According to r²SCAN, Sr$_{2}$SnTiO$_{6}$ (space group Pmm2, #25) (remark: doubtful: it includes the strain energy of another functional's geometry) has a formation energy of -2.98 eV per atom. According to PET-OMAD-S+D3(BJ) (machine-learned potential), Bi$_{2}$Te$_{2}$S (space group R$\bar{3}$m, #166) (under biaxial strain of +3.6% in the (0001) plane, other dimensions fixed) has a lowest optical phonon at the zone centre (negative if imaginary) of 37.32 cm⁻¹. According to GGA-PBE, a sheet of BiSb$_{3}$SeTe$_{5}$ (remark: doubtful) has an ionization energy of 5.00 eV. According to GGA-PBE, Cs$_{2}$CuBiI$_{6}$ (space group P4/mmm, #123) (remark: doubtful) has a density of states within about 0.2 eV of the Fermi level of 0.227 states/eV per atom. According to GGA-PBE, PdPtBiI (space group P3m1, #156) has a volume of 24.0 Å³ per atom. According to MACE-MPA-0 (machine-learned potential), Sc$_{2}$AlGaSb$_{4}$ (space group P3m1, #156) has a volume of 32.9 Å³ per atom. At the HSE06@PBE level, Al$_{4}$PAs$_{3}$ (space group P$\bar{4}$3m, #215) (uniaxial [001] strain of +2%, laterally clamped) shows a calculated band gap of 1.97 eV. According to AM05, cubic perovskite potassium metaniobate has a volume of 12.7 Å³ per atom. Experiment gives KNbO3 (P4mm) a volume of 12.98 Å³/atom (diffraction). According to PET-MAD-S 1.6+D3(BJ) (machine-learned potential), TlAlPAs (space group P3m1, #156) has an elastic constant C44 of 23.31 GPa, a Poisson's ratio (Hill average) of 0.308, a longitudinal speed of sound in a polycrystal of 4.278 km/s, a transverse speed of sound in a polycrystal of 2.254 km/s and an elastic Debye temperature of 257.2 K. According to r²SCAN+D3(BJ), silicon(IV) fluoride (space group I4/mmm, #139) (external pressure of 2 GPa) has an electron effective mass of 0.61 electron masses. According to rev-vdW-DF2, InScZnO$_{4}$ (space group R3m, #160) (external pressure of 12 GPa) has an electron effective mass of 0.28 electron masses. According to GGA-PBE, Au$_{3}$Mg (space group Pm$\bar{3}$m, #221) has a formation energy of -0.40 eV per atom. According to GGA-PBE, nickel has a density of states within about 0.2 eV of the Fermi level of 1.696 states/eV per atom, a mean Fermi velocity of 2.814 10⁵ m/s, a spin polarisation near the Fermi level of -79.52 %, a shear modulus (Hill average) of 97.65 GPa, a Young's modulus (Hill average) of 252.9 GPa and an elastic constant C11 of 287.0 GPa. As measured, it has a shear modulus of 80 GPa, a Young's modulus of 207 GPa (bulk) and a C11 of 250.8 GPa (single crystal, 298 K). According to LDA, Ti4MoN5 (space group C2/m) (-3% biaxial strain in the (001) plane, other dimensions held) has a density of states within about 0.2 eV of the Fermi level of 0.355 states/eV per atom. According to revTPSS, beta-zirconium has a volume of 22.3 Å³ per atom. Measurements on it find a volume of 23.72 Å³/atom (diffraction). According to LDA, NaYAsBr (space group R3m) (at 6 GPa) has a lowest optical phonon at the zone centre (negative if imaginary) of 107.2 cm⁻¹. According to GGA-PBEsol, V$_{2}$TaNbO$_{8}$ (space group Imm2, #44) (moments aligned ferromagnetically) has a lattice constant a of 6.624 Å, a lattice constant b of 6.628 Å, a lattice constant c of 5.914 Å, a density of 6.443 g/cm³ and a mean distance to the nearest neighbour of 1.964 Å. According to MS2, Sn$_{2}$Si$_{4}$C$_{5}$Ge (space group Pm, #6) (+2.4% [100] uniaxial strain) has a density of states within about 0.4 eV of the Fermi level of 0.092 states/eV per atom, an energy relative to the unstrained cell of 4.718 meV/atom and a uniaxial stress, positive in tension of 4.899 GPa. At the rSCAN level, SnGe (space group Pmma) shows a volume of 29.0 Å³ per atom. According to LDA, Na$_{2}$ClI (space group R$\bar{3}$m, #166) (remark: without LO-TO splitting) has a highest zone-center phonon of 203 cm⁻¹. According to r²SCAN, TaNbHfN$_{3}$ (space group Amm2, #38) has a density of states within about 0.2 eV of the Fermi level of 0.416 states/eV per atom. At the rigid-ion Morse (force field) level, MgCoO2 (space group P3m1) (remark: without LO-TO splitting) shows a highest zone-center phonon of 676 cm⁻¹. At the GGA-PBE level, In$_{2}$PSb (space group P$\bar{4}$m2, #115) (remark: without LO-TO splitting) shows a highest zone-center phonon of 265 cm⁻¹. At the GGA-PBE level, Pr2CdTiO6 (space group Fm-3m) shows a density of states at the Fermi level of 2.402 states/eV per atom, a spin polarisation near the Fermi level of 99.49 % and a largest spin moment on one atom of 2.019 μB.